Simulation summary

According to PBE, ordered Sc0.75In0.25N (#12) (-3% biaxial strain in the (001) plane) has a V/N of 11.4 Å³ per atom. According to r2SCAN, rock-salt scandium monosulfide (+1.5% biaxial strain in the (110) plane) has a V/N of 18.0 Å³ per atom. Experimentally, unstrained ScS (Fm-3m) has a volume of 17.23 Å³/atom (diffraction). According to PET-OMat-S (machine-learned potential), NbNi9Zn2 (P4/mmm) has an elastic stiffness coefficient c44 of 115.1 GPa, a ν_VRH of 0.309, an isotropic aggregate VP of 5.679 km/s, a polycrystalline transverse sound velocity of 2.984 km/s and a Debye temperature from elastic constants of 437.7 K. At the SCAN level, AlGa2SbAs2 (#8) (-2% biaxial strain in the (001) plane) shows an electron effective mass of 0.06 m_0. At the r2SCAN+D3(BJ) level, Nb4Li2O11 (#12) shows a V/N of 13.1 Å³ per atom. According to LDA, W2Ba3O9 (#167) has an E_form of -3.01 eV atom⁻¹. According to PBE, Ti2ZrPb3O9 (#35) (+3.6% uniaxial strain along [010], other dimensions held) has an E(ε) − E(0) of 11.46 meV atom⁻¹ and a uniaxial stress (+ tensile, − compressive) of 7.069 GPa. At the GFN1-xTB (tight binding) level, Si2GeSn (Pm) (+4.5% biaxial strain in the (010) plane) (remark: without LO-TO splitting) shows a highest Γ-point phonon frequency of 430 cm⁻¹. At the PBEsol level, rock-salt tin monosulfide (#225) (-1% biaxial strain in the (001) plane) shows an E(ε) − E(0) of 2.893 meV atom⁻¹ and a ⟨σ∥⟩ (tension positive) of -1.792 GPa. At the PBE level, Fe4NbSc (#187) shows a lattice constant a of 4.876 angstrom, a unit-cell edge length c of 7.925 angstrom, a D_calc of 7.352 g/cm³, a mean NN distance of 2.556 angstrom, a distance from iron to the closest atom in its first coordination shell of 2.405 angstrom and a longest Fe–X distance (X = first-shell neighbor) of 2.471 angstrom. At the PBEsol+D3(BJ) level, GaBAsSb (#25) (remark: doubtful: it includes the strain energy of another functional's geometry) shows an E_form of 0.22 eV atom⁻¹. At the PBE level, Sn2ZrSr3O9 (#164) shows a lattice constant a of 5.836 angstrom, a unit-cell edge length c of 7.152 angstrom, a D_calc of 5.789 g/cm³ and a mean NN distance of 2.223 angstrom. At the PET-OMat-S (machine-learned potential) level, antiperovskite InLa3C shows a V/N of 28.8 Å³ per atom. At the PBE level, V2NbTaO10 (#38) (+3% biaxial strain in the (001) plane, other dimensions held) shows an E(ε) − E(0) of 15.10 meV atom⁻¹ and a ⟨σ∥⟩ (tension positive) of 5.249 GPa. According to PBEsol, Ni3Pt3Fe2 (#115) (-3% biaxial strain in the (001) plane) has a magnetization M of 1.14 μB/atom. According to PBE, WTi3CN3 (P3m1) (+1.5% uniaxial strain along [11-20], other dimensions held) has a mean NN distance of 2.138 angstrom, a distance from carbon to the closest atom in its first coordination shell of 2.112 angstrom and a longest C–X distance (X = first-shell neighbor) of 2.200 angstrom.